{"compound": "LuRh2B2", "space_group": "I4/mmm", "system": "wavelength: 633, thickness: 10", "method": "PBEsol, for the best-conducting or the mean polarisation", "remark": "above a zero of ε1 at 3.12 eV that is too damped to count", "lowest plasmon excitation energy (polarization-averaged or polarized along the best-conducting direction) [eV]": 17.40}
{"compound": "NdTiTaO6", "space_group": "Pmc2_1", "method": "DFT-r2SCAN", "volumetric mass density [g/cm^3]": 7.04, "formation energy ΔEcp relative to the most competing phases [meV/atom]": 9}
{"compound": "PdCl3", "space_group": "Immm", "method": "r²SCAN+rVV10", "lowest of the three principal plasma energies [eV]": 0.72, "solar absorptance of a flat surface [%]": 52, "Q_LSP (−ε′/ε″) at 633 nm": 0.05, "reflectance at 633 nm [%]": 51, "VLT of a 10 nm film [%]": 73}
{"compound": "PtCdSn", "space_group": "F-43m", "method": "r²SCAN, from the optical spectrum", "Drude plasma frequency [eV]": 7.59}
{"compound": "Ti3Fe3BP2", "space_group": "P-62m", "method": "DFT-r2SCAN", "total magnetic moment per atom [Bohr magnetons per atom]": 0.15}
{"compound": "SrPd2Si2", "space_group": "I4/mmm", "method": "DFT-PBEsol", "isochoric thermal pressure coefficient γV at 300 K calculated with PBEsol [MPa/K]": 4.04}
{"compound": "lithium tantalate (LiTaO3)", "space_group": "R-3c", "method": "HSE06, of the electrons alone, at long wavelengths", "birefringence": 0.073, "real part of the refractive index": 2.130, "measured": "LiTaO3 (R3c): size of the birefringence 0.002 (stoichiometric composition), refractive index 2.176 (single crystal, n0)"}
{"compound": "Na3BO3", "space_group": "P21/c", "method": "DFT-r2SCAN", "remark": "without LO-TO splitting", "ω_max(Γ) [1/cm]": 1282}
{"compound": "Na3Li9As4", "space_group": "Pm-3m", "method": "DFT-r2SCAN", "ε_inf": 6.95, "lowest zone-center optical phonon frequency [1/cm]": 37, "frequency of the highest optical mode at the Γ point (LO–TO splitting included) [1/cm]": 425, "average frequency of the IR-active modes [1/cm]": 41}
{"compound": "Fe3Ni2B4", "space_group": "Immm", "method": "a learned potential, at 300 K with vibrations, on a structure that the potential relaxed and DFT didn't", "volume at 300 K from a machine-learned potential including vibrational effects [Å³/atom]": 8.77}
{"compound": "lithium aluminum hydride (LiAlH4)", "space_group": "P2_1/c", "method": "DFT-r2SCAN", "total magnetic moment per atom [Bohr magnetons per atom]": 0.00}
{"compound": "Ca11Si4O18S", "space_group": "I4/mmm", "method": "DFT-HSE06", "computed minimum direct energy gap [eV]": 5.02}
{"compound": "antiperovskite La3SnN", "method": "DFT-PBEsol", "phonon-limited resistivity along the most conductive direction at 300 K [uOhm cm]": 39.81, "maximum-to-minimum directional resistivity ratio": 1.00, "phonon contribution to the electrical resistivity at 77 K (Ziman formula) [uOhm cm]": 7.56, "temperature coefficient of resistivity (TCR) due to electron-phonon scattering at 300 K [% per K]": 0.36, "electron mean free time in the Drude model at 300 K [fs]": 7.3, "Drude plasma frequency ωp from PBEsol [eV]": 4.11}
{"compound": "Na4BaAs2", "space_group": "R-3m", "method": "r²SCAN with spin-orbit coupling", "r2SCAN+SOC band gap [eV]": 1.13}
{"compound": "NdTiNbO6", "space_group": "P2_1/c", "method": "DFT-r2SCAN", "remark": "without LO-TO splitting", "ω_max(Γ) [1/cm]": 862}
{"compound": "BaZnI4", "space_group": "I4_1/a", "method": "r²SCAN+rVV10", "total magnetic moment per atom [Bohr magnetons per atom]": 0.00}
{"compound": "SrCaTi2O6", "space_group": "Pmn21", "method": "r²SCAN+rVV10", "orientation-averaged dn/dp [10⁻³ per GPa]": 2.59, "maximum stress-optic coefficient [per TPa]": 15, "maximum M2 (longitudinal acoustic mode) [10⁻¹⁵ s³/kg]": 4.19, "largest Brillouin scattering figure of merit n⁷p²/ρv [10⁻⁹ m² s/kg]": 318.2}
{"compound": "Na3Cu3OTe2", "space_group": "P31m", "method": "DFT-r2SCAN", "remark": "without LO-TO splitting", "ω_max(Γ) [1/cm]": 410}
{"compound": "Ca5O(O2)4", "space_group": "R-3m", "method": "DFT-HSE06", "atomic volume [Å³/atom]": 13.8}
{"compound": "C54 TiSi2", "space_group": "Fddd", "method": "DFT-r2SCAN", "ρph(300 K) along the best-conducting direction (r2SCAN) [uOhm cm]": 10.35, "r2SCAN electrical resistivity anisotropy ratio (max/min)": 1.13, "r2SCAN electron-phonon resistivity at 77 K in the Ziman approximation [uOhm cm]": 0.73, "r2SCAN phonon-limited TCR at 300 K [% per K]": 0.42, "electron transport lifetime τtr at 300 K (Drude model, r2SCAN) [fs]": 15.5, "plasma energy ħω_p (r2SCAN) [eV]": 5.32, "measured": "plasma energy 4.2 eV (Drude fit to optical constants)"}
{"compound": "TlY2Te6", "space_group": "I4/mmm", "method": "vdW-DF-cx", "total magnetic moment per atom [Bohr magnetons per atom]": 0.00}
{"compound": "BaCu2O4", "space_group": "I4_1/a", "method": "DFT-r2SCAN", "volumetric mass density [g/cm^3]": 5.87, "formation energy ΔEcp relative to the most competing phases [meV/atom]": 42, "energy of cohesion [eV atom⁻¹]": 4.43}
{"compound": "Ca3C3S", "space_group": "Aem2", "method": "BEEF-vdW", "atomic volume [Å³/atom]": 17.4}
{"compound": "ZrGeTe3Se", "space_group": "P21/m", "method": "r²SCAN+rVV10", "mh* (lightest in-plane direction) [mₑ]": 0.28, "in-plane hole effective mass anisotropy (max/min)": 8.5}